DFT results

hybrid DFT (HSE06) gives Zr15OsO32 (P1) a calculated band gap of 2.08 eV.
hybrid DFT (HSE06) gives BiScSe3 (Pnma) a calculated band gap of 1.73 eV.
DFT (r2SCAN) predicts that rock salt DyS (remark: 4f levels left out) has a calculated band gap of 0.00 eV.
DFT (r2SCAN) gives YIrAl (Pnma) a calculated band gap of 0.00 eV.
hybrid DFT (HSE06) gives Ca2ZnN2 (I4/mmm) a calculated band gap of 1.65 eV. Experimentally, Ca2ZnN2 (I4/mmm) has a band gap of 1.6 eV (crystalline Ca2ZnN2, powder).
hybrid DFT (HSE06) gives BaSrCaWO6 (Pc) a calculated band gap of 4.54 eV.
DFT (r2SCAN) gives Fe2Ni5 (C2/c) a calculated band gap of 0.00 eV.
DFT (r2SCAN) gives Cs2Ti4O9 (C2/m) a calculated band gap of 3.51 eV.
DFT (r2SCAN) gives Ba2AgGa7 (P-4m2) a calculated band gap of 0.00 eV.
G0W0 with spin-orbit coupling gives Sr4Sb2O (I4mm) a calculated band gap of 1.88 eV.
hybrid DFT (HSE06) gives FeSi31B16P16 (C2) a calculated band gap of 1.16 eV.
hybrid DFT (HSE06) predicts that ScB3O6 (C2) has a calculated band gap of 6.24 eV.
hybrid DFT (HSE06) gives Mg2ScSbO6 (R3) a calculated band gap of 5.68 eV.
hybrid DFT (HSE06) predicts that Ho2CuSi4O12 (P-1) (remark: 4f levels left out) has a calculated band gap of 4.52 eV.
G0W0 with spin-orbit coupling predicts that CdIn2SnP4 (I-42m) has a calculated band gap of 1.23 eV.
DD-r2SCANH with spin-orbit coupling predicts that MgMo3S4 (P-1) has a calculated band gap of 1.78 eV.